Formula, Symmetry, System, Method, Remark, Result, observed
KAuO5, Ibam, -, DFT (PBE), -, calculated minimum direct energy gap 1.783 eV, -
rock salt calcium telluride, Fm-3m, -, HSE06@PBE, -, calculated energy band gap 2.49 eV, optical gap = 4.1 eV
SrZrO3 (strontium zirconate), Pnma, +1.5% biaxial strain in the (001) plane, SevenNet-l3i5+D3(BJ) (machine-learned potential), -, V/N 14.3 A^3/atom, unstrained SrZrO3 (Pnma): volume = 13.79 Å³/atom (diffraction)
cubic SrSnO3, Pm-3m, -, DFT (PBE), -, density 6.074 g/cm3; lattice constant a 4.112 Å, "SrSnO3 (perovskite, Pnma): density = 6.434 g/cm³ (from unit-cell volume)"
Mn2ZnTe3, P-3m1, -, DFT (PBEsol), -, magnetic moment 1.35 μB per atom, -
WMoSTe3, P3m1, -1% uniaxial strain along [1-100], GLLB-SC, -, calculated minimum direct energy gap 0.857 eV, -
WMo, Cmmm, -1% biaxial strain in the (100) plane, LDA (VWN), -, density of states within about 0.2 eV of the Fermi energy 0.541 states/eV per atom, -
Fe6PtNi, P4/mmm, -2% biaxial strain in the (001) plane, EAM (force field), doubtful: it relaxed to a cell whose proportions differ from the given one's by over 8%, V/N 11.4 A^3/atom, -